{"compound": "Ba2CoF6", "space_group": "I4/mmm", "method": "r²SCAN", "lattice constant a [Å]": 4.113, "lattice constant c [Å]": 15.90, "density [g/cm³]": 5.527, "mean distance to the nearest neighbour [Å]": 2.259}
{"compound": "MgOZr3", "space_group": "Cmcm, no. 63", "method": "r²SCAN", "lattice constant a [Å]": 3.322, "lattice constant b [Å]": 11.81, "lattice constant c [Å]": 9.441, "density [g/cm³]": 5.633, "mean distance to the nearest neighbour [Å]": 2.409}
{"compound": "AgSnY", "space_group": "P6_3mc, no. 186", "system": "under biaxial strain of +3.6% in the (0001) plane", "method": "r²SCAN", "lattice constant a [Å]": 4.875, "lattice constant c [Å]": 7.290, "density [g/cm³]": 6.982, "mean distance to the nearest neighbour [Å]": 2.971, "shortest distance from Y to its first shell of neighbours [Å]": 3.113, "longest distance from Y to its first shell of neighbours [Å]": 3.645, "measured": "unstrained AgSnY (P63mc): a = 4.683, c = 7.372 Å (polycrystal, X-ray diffraction)"}
{"compound": "CY", "space_group": "Cmcm, no. 63", "method": "r²SCAN", "lattice constant a [Å]": 3.394, "lattice constant b [Å]": 12.96, "lattice constant c [Å]": 2.938, "density [g/cm³]": 5.186, "mean distance to the nearest neighbour [Å]": 2.092, "shortest distance from Y to another atom [Å]": 2.512}